DFT results

[optB88-vdW] Sc2AlN3 in Immm, +0.5% biaxial strain in the (001) plane (remark: doubtful): me* = 0.33 m₀
[GGA-PBEsol] TaNbN2 in Imm2 (remark: doubtful): static relative permittivity = 25
[GGA-PBEsol] Ni1 Si1 V1 in F-43m: frequency of the lowest Γ-point optical mode (negative values denote imaginary frequencies) = 282.6 cm-1
[r²SCAN] β′-AuZn, under an applied pressure of 5 GPa: volume per atom = 15 Å³ per atom; vs observed: AuZn (Pm-3m) at ambient pressure: volume 15.58 Å³/atom (diffraction)
[GGA-PBEsol] O6 Sr2 Ti1 Zr1 in Amm2: a-axis lattice constant = 7.941 Å, unit-cell parameter b = 5.729 Å, unit-cell parameter c = 5.792 Å, density = 5.171 g cm⁻³, average distance from each atom to its closest neighbor = 2.063 Å, shortest Sr–neighbor distance in the first coordination shell = 2.610 Å
[GGA-PBEsol] Li2 O6 P1 Ta1 in R3 (remark: doubtful): reciprocal of the direction-averaged inverse hole effective mass = 3.374 m₀
[GGA-PBE] Ag1 Au1 In2 Ni2 in P-6m2 (remark: doubtful): N(E) within ~0.2 eV of EF = 0.533 states/eV per atom
[GGA-PBEsol] Al2 As1 In2 N5 in R3m: N(E) within ~0.2 eV of EF = 0.086 states/eV per atom
[revTPSS] Li2MnV3O8 in R3m: net spin moment = 0.6 μ_B/atom
[revTPSS] 2H-SiGe: E_form = 0.0 eV per atom
[SevenNet-0 (machine-learned potential)] Co9 Nb1 Ta2 in P4/mmm, under uniaxial strain of +1.5% in the [110] direction: volume per atom = 12 Å³ per atom
[GGA-PBE] Ga1 N1 (remark: doubtful: it includes the strain energy of another functional's geometry): E_form = -0.5 eV per atom; vs observed: formation enthalpy -37.7 kcal/mol (N2 equilibrium pressure)
[RPBE] Al3 As4 Ga1 in P-3m1: theoretical bandgap = 0.0 eV; vs observed: Ga0.25Al0.75As (alloy, F-43m): band gap 2.0 eV (300 K, indirect, Schottky barrier photoresponse)
[GFN1-xTB (tight binding)] B2NAs in Pm: N(E) within ~0.4 eV of EF = 0.179 states/eV per atom
[HSE06@PBE] Ge2 O4 S2 Sn1 in P1: theoretical bandgap = 2.9 eV
[GGA-PBE] Al4 As1 P1 Sb2 in Pmm2: frequency of the lowest Γ-point optical mode (negative values denote imaginary frequencies) = 64.42 cm-1